Simulation summary

At the rev-vdW-DF2 level, AsGaTe [P2_1] shows a cell volume per atom of 28.1 A^3/atom. At the r2SCAN level, Tm3Lu3AuBi2 [P-62m] (remark: 4f moments left out) shows a modulus of the electron spin polarization P(EF) of 20 % and an E(lowest non-FM order) − E(FM) of 12 meV per magnetic atom. At the r2SCAN level, Pa3Co2 [R-3] shows a G of 24 GPa and an elastic modulus (E) of 67 GPa. According to r2SCAN, Li6Mn4As5 [C2] has a cell volume per atom of 18.1 A^3/atom. According to r2SCAN, CaGeO5Ti [C2/c] has a G of 37 GPa and an elastic modulus (E) of 101 GPa. At the r2SCAN level, AsCrLi [P4/nmm] shows a cell volume per atom of 17.6 A^3/atom. At the HSE06 level, GeLi2O4Zn [I-42m] shows a formation energy of -1.93 eV/atom. At the r2SCAN level, AlCuHf [Cmcm] shows a highest magnetic moment on any atom of 0.48 μB, a μ0M of 0.22 T, a modulus of the electron spin polarization P(EF) of 5 % and an E(lowest non-FM order) − E(FM) of 2 meV per magnetic atom. According to r²SCAN+rVV10, CaTe4Y2 [P-3m1] has a total magnetic moment per atom of 0.00 μB/atom. At the PBEsol level, LiMn2P2 [I4/mmm] shows a total magnetic moment per atom of 0.60 μB/atom. At the r2SCAN level, Na2Zr2O5 [C2/c] shows a density ρ of 4.01 g/cm^3, an energy above the lowest-energy combination of other phases of 110 meV atom⁻¹ and a cohesive energy Ec of 6.09 eV/atom. According to r2SCAN, F4NiZn [Cmmm] has a G of 40 GPa and an elastic modulus (E) of 107 GPa. According to HSE06, Br4CuGa [I-4] has a calculated direct band gap of 3.38 eV. According to r2SCAN, Mn6Na5P6 [Cmm2] has a cell volume per atom of 19.4 A^3/atom. According to r2SCAN, LiMnO4Rh [Imma] has a cell volume per atom of 10.2 A^3/atom. At the r2SCAN level, IrTa [P4/mmm] shows a compression modulus of 297 GPa. According to r²SCAN+U, Co3HO4 [Pm] has a calculated VBM–CBM gap of 0.68 eV. According to r2SCAN, CuFe2NaS4 [P2_1] has a density ρ of 3.37 g/cm^3, an energy above the lowest-energy combination of other phases of 24 meV atom⁻¹ and a cohesive energy Ec of 3.96 eV/atom. At the r2SCAN level, Rh5Pt2Al6 [R-3m] shows a density ρ of 9.99 g/cm^3, an energy above the lowest-energy combination of other phases of 22 meV atom⁻¹, a cohesive energy Ec of 5.71 eV/atom and a density of states at the Fermi level of 0.19 per eV per atom. At the r2SCAN level, Al2Hf [P6/mmm] shows a formation energy of -0.39 eV/atom. At the r2SCAN level, AsClSr2 [Pnma] shows a total magnetic moment per atom of 0.00 μB/atom. According to PBE, Al2Pt3Sr [P6/mmm] has a cell volume per atom of 18.6 A^3/atom. In the lab, it shows a volume of 18.02 Å³/atom (293 K, diffraction). At the PBE level, Ta5Ir2B13 [P-6m2] shows a cell volume per atom of 9.6 A^3/atom. At the r2SCAN level, H6MgMnV [P4/nmm] shows a formation energy of -0.15 eV/atom.